DFT results

Calculations on a sheet of WSSe (+0.8% biaxial strain in its plane) with PBE0@PBE yield a theoretical E_g^dir of 2.879 eV.
With DFT (PBEsol), we obtain for Co3NiCu4 (space group C2) a minimum first-shell distance around Ni of 2.438 Å and a distance from nickel to the furthest atom in its first coordination sphere of 2.504 Å.
Calculations on orthorhombic CrAs (-2.4% (100) biaxial strain) with SCAN yield a density of states within about 0.2 eV of the Fermi energy of 0.477 states/eV per atom, a DOS spin polarization near E_F of 39.35 % and a maximum atom-resolved spin moment of 3.098 μB. Experimentally, unstrained CrAs (MnP type, Pnma) has an ordered moment of 1.7 μB (for Cr, double helical order).
With GFN1-xTB (tight binding), we obtain for ordered GaP0.75As0.25 (space group Cm, no. 8) (-1.5% strain applied along the [010] axis) a cell volume per atom of 23 Å³ per atom.
With DFT (PBEsol), we obtain for ordered Cd0.75Zn0.25S0.5Se0.5 (space group Pm, no. 6) (+2.4% (001) biaxial strain) an elastic strain energy of 8.208 meV/atom and an average in-plane normal stress (+ tensile, − compressive) of 2.312 GPa.
With DFT-LDA, we obtain for IrPdGeSi (space group Pm, no. 6) (-1.2% (100) biaxial strain) a lattice parameter along the a axis of 5.526 Å, a lattice constant b of 3.483 Å, a length of lattice vector c of 6.010 Å, a ρ_calc of 11.47 g/cm3, a mean nearest-neighbor separation of 2.417 Å and a minimum first-shell distance around Pd of 2.409 Å.
With PET-OMat-S (machine-learned potential), we obtain for columbite-type SnO2 a VRH shear modulus G of 77.20 GPa, a Young's modulus E in the Hill approximation of 200.6 GPa, a Poisson's ratio (Hill) of 0.299, a polycrystalline P-wave velocity of 6.324 km s⁻¹, a transverse sound velocity v_t of the polycrystalline aggregate of 3.384 km s⁻¹ and an elastic Debye temperature θ_D of 486.5 K. In experiments on SnO2 (P42/mnm), the shear modulus is 101.8 GPa (single crystal, average of measured elastic constants), the Young's modulus is 230 GPa (typical, dense ceramic) and the longitudinal speed of sound is 7.05 km/s. In experiments on SnO2 (rutile, P42/mnm), the Poisson's ratio is 0.294 (298 K, Hill average from single-crystal constants, ultrasonic pulse), the transverse speed of sound is 3.84 km/s and the Debye temperature is 554.8 K (298 K, from elastic constants, Hill average of measured single-crystal constants).
With DFT-LDA, we obtain for TiOF2 (space group P4/mmm, no. 123) (at 4.5 GPa) a cell volume per atom of 13 Å³ per atom.
Calculations on GeAs2CSe5 (space group P3m1, no. 156) with HSE06 hybrid DFT (remark: doubtful: the step to a band edge, which was taken from another method's bands, may not hold here) yield a theoretical E_g^dir of 0.243 eV.
Calculations on YSc2GaN4 (space group P4/mmm, no. 123) with DFT (PBE) yield a formation energy of -1.3 eV/atom.
Calculations on ordered Zr0.75Ti0.25O2 (space group Pm-3m, no. 221) with DFT (PBEsol) yield a theoretical E_g^dir of 1.683 eV.
With r2SCAN+rVV10, we obtain for SnPtS4 (space group P-3m1, no. 164) (remark: doubtful: it includes the strain energy of another functional's geometry) a formation energy of -0.5 eV/atom.
Calculations on In5NP3As (space group Imm2) with PET-OMat-S (machine-learned potential) yield a cell volume per atom of 25 Å³ per atom.
Calculations on PtInSn (space group P-4m2, no. 115) with WC yield a density of states within about 0.4 eV of the Fermi energy of 0.330 states/eV per atom.
Calculations on yavapaiite (KFeS2O8) with PBE+U yield a lattice parameter along the a axis of 8.358 Å, a lattice constant b of 5.217 Å, a length of lattice vector c of 8.047 Å and a cell angle beta (conventional cell) of 94.10 °. Experimentally, it has a = 8.152, b = 5.151, c = 7.875 Å (powder X-ray diffraction, on the paper's own axes).
Calculations on bcc Nb with r2SCAN meta-GGA yield a density of states within about 0.2 eV of the Fermi energy of 1.442 states/eV per atom and an average electron speed at the Fermi level of 5.876 10⁵ m/s.